LaLuAl$_{2}$O$_{6}$ in I$\bar{4}$2m / PET-OMat-S (machine-learned potential) / volume: 11 Å³ per atom
ScGaN$_{2}$ in R$\bar{3}$m, same cell size and shape as ScAlN$_{2}$ / LDA / theoretical band gap: 0.7 eV
CoNiCu$_{2}$ in Imm2 / EAM (force field) / lowest optical phonon at the zone centre (negative if imaginary): 118.1 cm⁻¹
GaP / PET-MAD-S 1.6 (machine-learned potential) / bulk modulus: 78 GPa [measured: bulk modulus = 88.7 GPa (zincblende)]
Ba$_{4}$CrTaO$_{8}$ in Cmmm / PBE+U / net magnetic moment: 0.0 μB per atom
AlBN$_{2}$ in P3m1 / PBE / mean electronic relative permittivity: 4.892
BiSb$_{3}$S$_{6}$, freestanding sheet, same cell size and shape as BiSb$_{3}$Se$_{6}$ / PBEsol / theoretical band gap: 0.5 eV
LaRe$_{3}$Si$_{2}$ in P6/mmm, (0001) in-plane biaxial strain of +1% / PBEsol / mean in-plane stress, positive in tension: 3.310 GPa
ZrFe6Si6 in Cmmm / PBE (remark: doubtful) / lattice constant a: 4.898 Å / lattice constant b: 8.483 Å / lattice constant c: 7.798 Å / density: 6.096 g/cm³ / mean distance to the nearest neighbour: 2.426 Å / shortest distance from Fe to its first shell of neighbours: 2.403 Å
In3PAs2 in I-4m2 / PET-OMAD-S (machine-learned potential) / elastic constant C44: 35.86 GPa / Poisson's ratio (Hill average): 0.293 / Vickers hardness (empirical estimate): 4.047 GPa / longitudinal speed of sound in a polycrystal: 4.147 km/s / transverse speed of sound in a polycrystal: 2.242 km/s / elastic Debye temperature: 247.5 K
Mg$_{2}$GeSiO$_{6}$ in Cc, uniaxial strain ∥ [010]: +1.2% / r²SCAN / longest distance from Si to its first shell of neighbours: 1.664 Å / mean transverse strain: -0.323 %
β-Si$_{3}$N$_{4}$, uniaxial strain ∥ [1$\bar{1}$00]: -2.4% / PBE / theoretical band gap: 4.2 eV [measured: unstrained Si3N4 (amorphous): band gap = 5.0 eV (298 K)]
SnSiO$_{4}$ in Cmmm, uniaxial strain ∥ [100]: +1% / PBE / lowest optical phonon at the zone centre (negative if imaginary): 147.3 cm⁻¹ / mean electronic relative permittivity: 4.179
SiC in P3m1 / GFN1-xTB (tight binding) / volume: 12 Å³ per atom [measured: SiC (R3m): volume = 10.33 Å³/atom (diffraction)]
Mg$_{3}$ZnSe$_{4}$ in P4/mmm / LDA (remark: doubtful: the gap is so narrow that the bands may be inverted) / mean electron effective mass: 0.24 electron masses
In$_{2}$GaP$_{3}$ in Imm2, uniaxial strain ∥ [010]: +1.6% / PBEsol+D3 / hole mass (harmonic mean over directions): 0.153 m_e / energy relative to the unstrained cell: 1.783 meV/atom / uniaxial stress, positive in tension: 1.559 GPa